DFT results

HSE gives rhombohedral KLaTeS (#160) a calculated band gap of 2.34 eV.
HSE predicts that orthorhombic ordered Zr0.75Ti0.25Te (#31) has a calculated band gap of 0.00 eV.
HSE predicts that orthorhombic Li3BS3 (#62) has a calculated band gap of 4.13 eV.
r²SCAN predicts that tetragonal HfTaSi (#139) has a calculated band gap of 0.00 eV.
r2SCAN+rVV10 gives trigonal RbKPuCl6 (#163) a calculated band gap of 1.24 eV.
r2SCAN+rVV10 predicts that RbNaB2Cl8 (R-3m) has a calculated band gap of 5.92 eV.
r²SCAN predicts that Nb6Ni7 (R-3m) has a calculated band gap of 0.00 eV.
HSE gives orthorhombic K2Ag2ZrS4 (#21) a calculated band gap of 2.85 eV.
HSE predicts that FePd3Au2 (Cmmm) has a calculated band gap of 0.00 eV.
r²SCAN predicts that rhombohedral Na3Ag3HgCl8 (#166) has a calculated band gap of 2.35 eV.
Experiment gives HgSb4S8 (C2/c) a band gap of 1.68 eV. HSE predicts that HgSb4S8 (C2/c) has a calculated band gap of 1.73 eV.
r²SCAN predicts that monoclinic V4CrGa (#12) has a calculated band gap of 0.00 eV.
HSE gives trigonal SrGaSiH (#156) a calculated band gap of 0.96 eV.
HSE predicts that monoclinic C6H14N8NiO2 (#14) has a calculated band gap of 2.88 eV.
HSE predicts that monoclinic K3Ra2UO6 (#12) has a calculated band gap of 3.06 eV.
r²SCAN gives monoclinic GaTi5S8 (#12) a calculated band gap of 0.00 eV.
Experiment gives BiSb3Te6 (alloy, R-3m) a band gap of 0.17 eV (FTIR absorption edge). HSE gives rhombohedral BiSb3Te6 (#166) a calculated band gap of 0.52 eV.
Measurements on PbBi2Nb2O9 (Cmc21) find a band gap of 2.88 eV (Aurivillius, undoped, single-phase). HSE gives orthorhombic PbBi2Nb2O9 (#36) a calculated band gap of 3.45 eV.
HSE predicts that Tl3La2NpTe6 (C2/m) has a calculated band gap of 1.32 eV.
HSE predicts that Ge5F12 (P21/c) has a calculated band gap of 5.83 eV.
HSE gives NaSeO2Br (P21/m) a calculated band gap of 2.65 eV.
HSE predicts that monoclinic CsTiSbO4 (#11) has a calculated band gap of 4.33 eV.
Experiment gives Bi7O5F11 (C2) a band gap of 4.05 eV (UV-vis diffuse reflectance). HSE gives Bi7O5F11 (C2) a calculated band gap of 5.31 eV.
HSE predicts that monoclinic NaBrF6 (#12) has a calculated band gap of 4.98 eV.
r2SCAN+U gives Pu2O3 (Ia-3) a calculated band gap of 0.57 eV.
Experimentally, Sr2NiMoO6 (I4/m) has a band gap of 2.1 eV (nanostructure, optical absorption). HSE gives monoclinic Sr2NiMoO6 (#14) a calculated band gap of 3.51 eV.
HSE predicts that hexagonal MgRh2 (#194) has a calculated band gap of 0.00 eV.
HSE gives Fe3Rh2Pt (P4/mmm) a calculated band gap of 0.00 eV.
HSE predicts that Sr8N4S (F-43m) has a calculated band gap of 1.06 eV.
HSE gives orthorhombic Ca3WN3 (#63) a calculated band gap of 0.00 eV.
r²SCAN gives hexagonal YCu3Au2 (#191) a calculated band gap of 0.00 eV.
HSE gives BeVF4 (Cmcm) a calculated band gap of 4.63 eV.